DFT results

Within HSEsol, NaZnAs in No. 129 is found to have a computed lowest direct band-gap energy E_dir of 1.199 eV. Co2P in No. 225 was studied in DFT (PBEsol) (remark: without LO-TO splitting), where its highest Γ-point phonon frequency equals 419 cm^-1. Within HSE06 hybrid DFT, ordered Hf0.5Zr0.5S2 in No. 2 is found to have a computed band gap E_g of 1.6 eV. Within PBE+D3(BJ), Bi2Sb2P3I3 in No. 8 (+0.5% biaxial strain in the (001) plane) is found to have a computed band gap E_g of 0.0 eV. A free-standing 2D crystal of NbWS4 was studied in MACE-MPA-0 (machine-learned potential), where its in-plane ⟨Y_2D⟩ equals 104.9 N/m. ZrWN2 in P4/mmm was studied in DFT (PBE), where its DOS near E_F (about ±0.2 eV) equals 0.533 states/eV per atom and its average Fermi velocity equals 5.946 10⁵ m/s. HfTiNbN3 in Imm2 was studied in PET-OMat-S (machine-learned potential), where its mean atomic volume equals 11 Å³ per atom. Within AM05, PtCuAl3 in P3m1 is found to have a DOS near E_F (about ±0.2 eV) of 0.198 states/eV per atom. Au4AgIn2Sn in Pmm2 (-0.75% uniaxial strain along [100]) was studied in DFT (PBEsol), where its DOS near E_F (about ±0.2 eV) equals 0.321 states/eV per atom, its E(ε) − E(0) equals 0.120 meV per atom and its uniaxial normal stress (compression negative) equals -0.310 GPa. Within WC, Li8SnO6 in R-3 (at 9 GPa) is found to have a mean atomic volume of 8 Å³ per atom. As measured, Li8SnO6 (R-3) at ambient pressure has a volume of 8.77 Å³/atom (diffraction). SnSi11 in Cm (at 6 GPa) was studied in r2SCAN meta-GGA, where its maximum distance from Sn to its first-shell neighbors equals 2.514 angstrom and its volumetric strain equals -6.536 %. Within r2SCAN meta-GGA, TiSn3S8 in R-3m (+2% uniaxial strain along [1-100], other dimensions held) is found to have a mean distance to the closest neighbouring atom of 2.515 angstrom, a shortest bond length from Sn to its first coordination sphere of 2.569 angstrom and a maximum distance from Sn to its first-shell neighbors of 2.592 angstrom. Within DFT-LDA, zeta-Mn2N in No. 60 is found to have a net magnetic moment μ of 1.1 μ_B/atom. Zn2SiO4-II (+3.6% uniaxial strain along [001]) was studied in DFT (PBEsol) (remark: doubtful), where its hole conductivity effective mass (directional harmonic mean) equals 3.528 m0. Within r2SCAN meta-GGA, Ga3InAlN5 in No. 8 (on the lattice of Sc3InAlN5) is found to have a computed band gap E_g of 1.2 eV. Within DFT (PBEsol), NbTaCSi in No. 160 is found to have a DOS near E_F (about ±0.2 eV) of 0.673 states/eV per atom and an average Fermi velocity of 4.969 10⁵ m/s. GeSb2Se4 in R-3m (-1.5% biaxial strain in the (0001) plane) was studied in r2SCAN meta-GGA (remark: doubtful), where its DOS near E_F (about ±0.2 eV) equals 0.357 states/eV per atom. Within DFT (PBEsol), AgGaSeTe in No. 99 is found to have a formation enthalpy of 0.1 eV per atom. K2CaNI in No. 123 was studied in PET-MAD-S 1.6 (machine-learned potential), where its mean atomic volume equals 30 Å³ per atom. Within PBE+D3(BJ), ZrReS3Te in No. 156 is found to have a DOS near E_F (about ±0.2 eV) of 0.881 states/eV per atom. WPdGe in P4/nmm was studied in DFT (PBEsol), where its formation enthalpy equals 0.0 eV per atom. Within r2SCAN+D3(BJ)-ATM, In3GaAs3Sb in Amm2 is found to have an incompressibility of 56 GPa. WC-type NbN in No. 187 was studied in PET-OMAD-S (machine-learned potential), where its incompressibility equals 296 GPa. When NbN (hexagonal epsilon-NbN, P63/mmc) is measured, the bulk modulus is 373.3 GPa (ceramic, 300 K, ultrasonic interferometry). CoAs2 in Pnnm (+2% uniaxial strain along [100]) was studied in DFT (PBE), where its mean atomic volume equals 16 Å³ per atom. As measured, unstrained CoAs2 (P21/c) has a volume of 15.42 Å³/atom (diffraction).